## monoclinic nickel tungstate (NiWO4) [P2/c, No. 13], +1% equibiaxial strain in (001)
GGA-PBEsol results
remark: not the ground state
highest spin magnetic moment among all atomic sites: 1.536 Bohr magnetons
elastic strain energy: 1.832 meV per atom
average in-plane normal stress (+ tensile, − compressive): 2.801 GPa
experimental value: NiWO4 (P2/c): ordered moment 2.25 μB (for Ni, by neutron diffraction, on a single crystal)

## tetragonal TiNb2N [P4/nmm, No. 129], in the HfNb2N lattice
HSE results
theoretical band-gap energy: 0.00 eV

## monoclinic FeCo3Pd2 [P2/m, No. 10]
HISS results
remark: doubtful: the cell isn't fully relaxed
density of states within about 0.2 eV of the Fermi energy: 0.311 states/eV per atom
spin polarisation of the electronic states near the Fermi level: -40.26 %
highest spin magnetic moment among all atomic sites: 3.404 Bohr magnetons

## orthorhombic CsAuZnTe2 [Cmme, No. 67]
mTASK results
hole effective mass mh* harmonically averaged over directions: 0.620 m0

## tetragonal silver gallium oxide (AgGaO2) [I-42d, No. 122], -2.4% strain applied along the [110] axis
HSE results
theoretical Eg^dir: 1.708 eV
elastic strain energy: 2.086 meV per atom
σ (uniaxial, tension positive): -2.049 GPa
experimental value: unstrained AgGaO2 (Pna21): band gap 2.2 eV (powder)

## monoclinic MgVO2 [C2/m, No. 12], -1% strain applied along the [100] axis
LC-ωPBE results
magnetic moment per atom: 0.00 μB/atom

## rhombohedral aluminum carbide, -1% strain applied along the [1-100] axis
r²SCAN results
min. optical phonon freq. at Γ (imag. as negative): 178.5 1/cm
mean phonon thermal conductivity κph at a temperature of 300 K: 29.98 W m⁻¹ K⁻¹
phonon thermal conductivity κph in the plane normal to c at 300 K: 30.94 W m⁻¹ K⁻¹
c-axis component of the lattice thermal conductivity tensor at 300 K: 28.05 W m⁻¹ K⁻¹
mean phonon thermal conductivity κph at 300 K, excluding phonon-isotope scattering: 30.03 W m⁻¹ K⁻¹

## TaNb3C4 [Pm-3m]
DFT-LDA results
min. optical phonon freq. at Γ (imag. as negative): 174.3 1/cm